When K2RuO2Cl4 [I4/mmm] is calculated with r2SCAN, the average ε∞ is 3.047 and the mean long-wavelength refractive index is 1.745.
When Cd2SeS [Cmmm] is calculated with r2SCAN, the average ε∞ is 5.613 and the mean long-wavelength refractive index is 2.369. Experiment gives Cd2SeS (alloy, P63mc) a refractive index of 2.35 (film, transmission).
When Cs2SiAsP [Ima2] is calculated with PBEsol, the average ε∞ is 6.111 and the mean long-wavelength refractive index is 2.472.
When Be6S5O [P31m] is calculated with PBEsol, the average ε∞ is 5.342, the mean long-wavelength refractive index is 2.311 and the ne − no is 0.024.
We ran PBEsol on Sr2ScSbO6 [C2/m] and found that its average ε∞ is 4.284 and its mean long-wavelength refractive index is 2.070.
We ran SOGGA on Li2TaNbO6 [Imm2] and found that its average ε∞ is 4.688 and its mean long-wavelength refractive index is 2.165.
We ran PBEsol on PbGe2Te3 [Cm] (-1% biaxial strain in the (001) plane) (remark: doubtful) and found that its average ε∞ is 44.67 and its mean long-wavelength refractive index is 6.683.
We ran r2SCAN on CsRb2NbSe3Te [Cm] and found that its average ε∞ is 3.962 and its mean long-wavelength refractive index is 1.990.
We ran PBEsol on BaSrB2S5 [P1] and found that its average ε∞ is 4.333 and its mean long-wavelength refractive index is 2.082.
We ran LDA on PbCO2Cl [C2/m] and found that its average ε∞ is 4.660 and its mean long-wavelength refractive index is 2.159.
When LuAl3O6 [R3] is calculated with PBEsol, the average ε∞ is 3.724, the mean long-wavelength refractive index is 1.930 and the ne − no is -0.036.
We ran PBEsol on LuSbO3 [R3m] and found that its average ε∞ is 4.208, its mean long-wavelength refractive index is 2.051 and its ne − no is -0.073.
We ran AK13 on RbAsTe2 [R3m] and found that its average ε∞ is 11.91 and its mean long-wavelength refractive index is 3.451.
When BaSr2TiSn2O9 [P3m1] is calculated with r2SCAN, the average ε∞ is 4.413, the mean long-wavelength refractive index is 2.101 and the ne − no is -0.013.
When ZrO2 [P4_2/nmc] is calculated with r2SCAN, the average ε∞ is 5.075, the mean long-wavelength refractive index is 2.253 and the ne − no is -0.132. Experimentally, it has an electronic permittivity of 4.9 (tetragonal, average over directions). Experimentally, ZrO2 (phase not stated) has a size of the birefringence of 0.07. Experimentally, ZrO2 (tetragonal, P42/nmc) has a refractive index of 2.05 (film, visible region, approximate).
When Cs5CuO2Te [P4/mmm] (at 1 GPa) is calculated with PBEsol (remark: doubtful), the average ε∞ is 3.975 and the mean long-wavelength refractive index is 1.994.
We ran EV93 on BaSrNF [R3m] and found that its average ε∞ is 4.729, its mean long-wavelength refractive index is 2.175 and its ne − no is -0.363.
When NaKInGaF6 [F-43m] is calculated with r2SCAN, the average ε∞ is 2.636, the mean long-wavelength refractive index is 1.624 and the ne − no is 0.000.
We ran PBEsol on Y2C3N6 [C2/m] and found that its average ε∞ is 4.645 and its mean long-wavelength refractive index is 2.155.
When ScInZnSe3 [Cmcm] (+2% biaxial strain in the (010) plane) is calculated with r2SCAN, the average ε∞ is 8.632 and the mean long-wavelength refractive index is 2.938.
When BaSr2ZnTe4 [P2/m] is calculated with r2SCAN (remark: doubtful), the average ε∞ is 6.967 and the mean long-wavelength refractive index is 2.639.
We ran PBEsol on CuAgGa2Br8 [C2] and found that its average ε∞ is 3.841 and its mean long-wavelength refractive index is 1.960.
We ran PBEsol on MgTe [Cm] and found that its average ε∞ is 5.601 and its mean long-wavelength refractive index is 2.367.
When Mg4OTe3 [R3m] is calculated with AM05 (remark: doubtful), the average ε∞ is 5.656 and the mean long-wavelength refractive index is 2.378.
We ran PBEsol on MgCd4TeS4 [Imm2] (remark: doubtful) and found that its average ε∞ is 6.348 and its mean long-wavelength refractive index is 2.520.
We ran LDA on ZnSe (at 0.5 GPa) (remark: doubtful) and found that its average ε∞ is 7.552 and its mean long-wavelength refractive index is 2.748. Experimentally, ZnSe (F-43m) at ambient pressure has an electronic permittivity of 5.75 (286 K) and a refractive index of 2.62 (average index, visible).
When Na2TlBiIBr5 [P1] is calculated with r2SCAN+D4, the average ε∞ is 3.911 and the mean long-wavelength refractive index is 1.978.
When rocksalt AlN is calculated with PBEsol, the average ε∞ is 5.170, the mean long-wavelength refractive index is 2.274 and the ne − no is 0.000. Experimentally, AlN (P63mc) has an electronic permittivity of 4.6 and a refractive index of 2.15 (at 413.3 nm).
We ran r2SCAN on Rb2HfIBr5 [I4mm] and found that its average ε∞ is 3.249, its mean long-wavelength refractive index is 1.802 and its ne − no is 0.034.
We ran BLYP on Li6PO5I [F-43m] and found that its average ε∞ is 3.008, its mean long-wavelength refractive index is 1.734 and its ne − no is 0.000.
We ran PBEsol on Pb3S2I2 [C2/m] (remark: doubtful) and found that its average ε∞ is 9.179 and its mean long-wavelength refractive index is 3.030.
When Li2TiTeO6 [R3] is calculated with r2SCAN+D3(BJ)-ATM, the average ε∞ is 3.954, the mean long-wavelength refractive index is 1.988 and the ne − no is -0.345.